Task: estimate the revTPSS result for Fe2CoGa (space group F-43m).
Answer: net magnetic moment μ 1.30 μB/atom
In the lab, Fe2CoGa (L2_1, Fm-3m) shows a saturation moment per atom of 1.27 μB.

Task: estimate the optB86b-vdW result for rock-salt chromium nitride (space group Fm-3m) (remark: in its own antiferromagnetic order).
Answer: net magnetic moment μ 0.00 μB/atom

Q: What does AM05 give for spinel CdFe2O4 (space group Fd-3m) (remark: in its own antiferromagnetic order)?
A: The net magnetic moment μ is 0.00 μB/atom.

Q: What does vdW-DF-cx give for Zr₂Ga (space group I4/mcm)?
A: The net magnetic moment μ is 0.00 μB/atom.

Q: What does HSE06+D3 give for inverse spinel iron orthotitanate (space group Imma) (remark: D3 may have made this false)?
A: The net magnetic moment μ is 0.00 μB/atom.
Measurements on Fe2TiO4 (ulvöspinel, Fd-3m) find a saturation moment per atom of 0.029 μB (in a saturating field, approximate; weak net moment of a nominal antiferromagnet).

Task: estimate the r²SCAN+rVV10 result for Ca3Fe2Si3O12 (space group Ia-3d) (remark: in its own antiferromagnetic order).
Answer: net magnetic moment μ 0.00 μB/atom

Q: What does optB88-vdW give for tetragonal trinickel phosphide?
A: The net magnetic moment μ is 0.00 μB/atom.

Task: estimate the BEEF-vdW result for thulium nickel borocarbide (space group I4/mmm) (remark: 4f moments left out).
Answer: net magnetic moment μ 0.00 μB/atom

Task: estimate the HSE06 result for spinel cadmium chromium selenide.
Answer: net magnetic moment μ 0.86 μB/atom
When it is measured, the saturation moment per atom is 0.8543 μB (magnetometry).

Q: What does HSE06+D3 give for rock-salt europium sulfide?
A: The net magnetic moment μ is 3.50 μB/atom.
In the lab, EuS (Fm-3m) shows a saturation moment per atom of 3.44 μB (NaCl type, 0 K).

Q: What does PBE0 give for FeB-type manganese monoboride?
A: The net magnetic moment μ is 1.53 μB/atom.
As measured, MnB (Pnma) has a saturation moment per atom of 0.96 μB (extrapolated to 0 K).

Task: estimate the LAK result for CrS (space group C2/c) (remark: in its own antiferromagnetic order).
Answer: net magnetic moment μ 0.00 μB/atom

Task: estimate the optB86b-vdW result for layered perovskite distrontium ruthenate (space group I4/mmm).
Answer: net magnetic moment μ 0.00 μB/atom

Q: What does LDA give for NaYbP₂S₆ (space group P-1)?
A: The net magnetic moment μ is 0.09 μB/atom.

Task: estimate the vdW-DF-cx result for cobalt monoboride (space group Pnma).
Answer: net magnetic moment μ 0.00 μB/atom

Task: estimate the OFR2 result for copper cobalt tin sulfide (space group I-42m) (remark: in its own antiferromagnetic order).
Answer: net magnetic moment μ 0.00 μB/atom

Q: What does vdW-DF3-opt2 give for GdIn₃ (space group Pm-3m) (remark: in its own antiferromagnetic order)?
A: The net magnetic moment μ is 0.00 μB/atom.

Q: What does r²SCAN+D4 give for L12 FePd₃ (space group Pm-3m)?
A: The net magnetic moment μ is 1.11 μB/atom.
When it is measured, the saturation moment per atom is 1.06 μB (Cu3Au type, 300 K).

Task: estimate the revPBE result for A15 V3Sn (space group Pm-3n).
Answer: net magnetic moment μ 0.00 μB/atom

Task: estimate the HSE06+D3 result for orthoferrite ytterbium ferrite (space group Pnma) (remark: in its own antiferromagnetic order).
Answer: net magnetic moment μ 0.00 μB/atom
Experimentally, it has a saturation moment per atom of 0.009 μB (orthoferrite, in a saturating field, weak ferromagnetic moment of canted antiferromagnet).

Task: estimate the BEEF-vdW result for K₂Mn(SO₄)₂·2H₂O (space group P-1) (remark: in its own antiferromagnetic order).
Answer: net magnetic moment μ 0.00 μB/atom

Q: What does PBE+U give for tetragonal dimanganese antimonide?
A: The net magnetic moment μ is 0.21 μB/atom.
In the lab, it shows a net moment of 0.58 μB/atom (roughly, on a bulk sample).

Task: estimate the vdW-DF2 result for bcc iron (space group Im-3m).
Answer: net magnetic moment μ 2.18 μB/atom
In experiments on it, the saturation moment per atom is 2.22 μB (from saturation magnetisation).

Q: What does optB86b-vdW give for MgCu2-type ScNi₂?
A: The net magnetic moment μ is 0.00 μB/atom.